Simulation summary

- monoclinic LiHB₂O₄ (Pc, #7): r2SCAN energy of formation -2.27 eV/atom
- hexagonal Sc₂SiI (P6₃/mmc, #194): r2SCAN bulk modulus 52 GPa
- PdCr2O6 (P42/mnm): PBE volume 10.0 Å³/atom
- hexagonal MgW₃N₆ (P6₃/mmc, #194): r2SCAN energy of formation -0.65 eV/atom
- orthorhombic BOF (boron fluoride oxide) (Pmc2₁, #26): r2SCAN+rVV10 volume 10.2 Å³/atom
- orthorhombic Rb₂PtAs₂ (Cmmm, #65): PBE energy of formation -0.42 eV/atom
- triclinic KHSO₄ (monopotassium sulfate) (P1, #1): r2SCAN+rVV10 computed band gap 6.40 eV
- hexagonal Nb₅Rh₃O (P6₃/mcm, #193): r2SCAN net moment 0.00 μB/atom
- tetragonal YZr₃C₃N (P4/mmm, #123): r2SCAN energy of formation -1.19 eV/atom
- tetragonal Li₂MgHfS₄ (I-4m2, #119): r2SCAN energy of formation -1.67 eV/atom
- rhombohedral MnTcBr₆ (R3, #146): r2SCAN volume 30.0 Å³/atom
- tetragonal Co₂Ni₅Si (I4/mmm, #139): r2SCAN energy of formation -0.19 eV/atom
- monoclinic CoVO₃F (Pc, #7): r2SCAN+U volume 10.4 Å³/atom
- orthorhombic SrMnCl₅ (Pmmm, #47): r2SCAN+U energy of formation -1.80 eV/atom
- monoclinic AgVSe₂ (Cm, #8): r2SCAN+rVV10 energy of formation -0.61 eV/atom
- triclinic Sr₃Co₂WO₉ (P1, #1): r2SCAN+U energy of formation -2.39 eV/atom
- tetragonal EuPt₂H₆ (P4/mmm, #123): r2SCAN energy of formation -0.38 eV/atom
- CrVO4-type aluminium orthophosphate: r2SCAN+rVV10 bulk modulus 140 GPa; vs expt.: bulk modulus = 118 GPa
- rhombohedral Hf₁₂Ta₂Sn (R-3, #148): r2SCAN volume 21.7 Å³/atom
- hexagonal Hf₂Re₃Fe (P6₃/mmc, #194): r2SCAN density 16.29 g/cm³, energy above competing phases -9 meV/atom, cohesive energy 7.07 eV/atom, states at Fermi level 0.54 per eV per atom
- cubic Mg₂GeO₄ (magnesium orthogermanate) (Fd-3m, #227): HSE06 computed least direct gap 5.19 eV; vs expt.: Mg2GeO4 (spinel, Fd-3m): optical gap = 5.1 eV (film, spectroscopic ellipsometry)
- hexagonal Lu₂Ru₃Zn (P6₃/mmc, #194), spin polarisation off: r2SCAN density 11.67 g/cm³, cohesive energy 5.19 eV/atom, states at Fermi level 1.22 per eV per atom
- monoclinic Ag₂Cu₇O₈ (P2/m, #10): r2SCAN computed band gap 0.00 eV
- beta-MoGe2 (I4/mmm), no spin: r2SCAN density 8.88 g/cm³, cohesive energy 4.56 eV/atom, states at Fermi level 0.116 per eV per atom; vs expt.: MoGe2 (β, MoSi2 type, I4/mmm): density = 8.91 g/cm³ (calculated from X-ray cell)
- monoclinic TlMoF₆ (C2/m, #12): r2SCAN+U density 5.17 g/cm³, energy above competing phases 6 meV/atom
- tetragonal GdRh₂SiB (I4mm, #107): PBE computed band gap 0.00 eV
- hexagonal RbCuTe (P6₃/mmc, #194): HSE06 computed band gap 1.59 eV
- tetragonal K₂Li₄Te₃ (P4/nmm, #129): r2SCAN shear modulus 15 GPa, Young's modulus 37 GPa
- cubic Mn₃SiN₄ (P-43m, #215): r2SCAN volume 10.8 Å³/atom
- Lu3InO6 (R3): HSE06 energy of formation -3.11 eV/atom
- rhombohedral CsMnBr₄ (R-3, #148): r2SCAN+U net moment 0.67 μB/atom
- rock-salt CsF (Fm-3m): DD-r2SCANH with spin-orbit coupling excess of the least direct gap over the band gap by DD-r2SCANH 0.05 eV